Q: What does HSE06@PBE give for MgZnSe2 (P3m1)?
A: The computed E_gap is 2.49 eV.

Q: What does HSE06@PBE give for I-aurous bromide (I4₁/amd) ((110) plane strained biaxially by -1%)?
A: The computed E_gap is 2.31 eV.

As measured, B2Co3Y (P6/mmm) has a band gap of 0 eV (a metal, no gap).
Q: What does WC give for hexagonal B₂Co₃Y (P6/mmm)?
A: The computed E_gap is 0.00 eV.

In experiments on ZnTe (phase not stated), the band gap is 2.26 eV (300 K, direct; zincblende and wurtzite not distinguished).
Q: What does MS2 give for hexagonal zinc telluride (ZnTe) (P6₃mc)?
A: The computed E_gap is 1.60 eV.

Task: estimate the DFT (PBE) result for monoclinic GeO₇SiY₂ (Cm) (uniaxially strained by -1% along [001]).
Answer: computed E_gap 4.56 eV

Q: What does PBEsol+D3(BJ) give for tetragonal GeMg₄Si (P4/mmm) (uniaxially strained by -1.5% along [100])?
A: The computed E_gap is 0.00 eV.

Task: estimate the HSE06@PBE result for ZrCl4 (P2/c) (at 2 GPa).
Answer: computed E_gap 4.88 eV

Q: What does DFT (PBE) give for monoclinic C₅Ge₄Si₅ (Cm) (uniaxially strained by -3.6% along [100])?
A: The computed E_gap is 0.00 eV.

Task: estimate the DFT (r2SCAN) result for In3GaSe2S2 (P3m1).
Answer: computed E_gap 0.92 eV

Q: What does DFT (PBEsol) give for LuAuSn (P63mc) (at 1.5 GPa)?
A: The computed E_gap is 0.00 eV.

Q: What does hybrid DFT (HSE06) give for rhombohedral In₂LaO₆Sc (R32)?
A: The computed E_gap is 4.30 eV.

In experiments on Ba2ZrTiO6 (alloy, Pm-3m), the band gap is 3.3 eV (diffuse reflectance).
Q: What does PBEsol+U give for Ba2ZrTiO6 (P4/mmm)?
A: The computed E_gap is 2.33 eV.

In experiments on unstrained InGaZnO4 (R-3m), the band gap is 3.27 eV (powder, optical gap).
Task: estimate the HSEsol result for InGaZnO4 (R3m) (+0.8% biaxial strain in the (0001) plane).
Answer: computed E_gap 2.67 eV

Q: What does DFT (PBEsol) give for Mg2GeO2Se2 (Cm) (-4.5% uniaxial strain along [010])?
A: The computed E_gap is 0.45 eV.

Task: estimate the AM05 result for L12 Co₃Ti (Pm3̄m).
Answer: computed E_gap 0.00 eV

When Ba2BiTaO6 (R-3) is measured, the band gap is 3.2 eV (film, 40 nm, optical absorption).
Task: estimate the DFT (LDA) result for Ba2BiTaO6 (C2/m).
Answer: computed E_gap 2.39 eV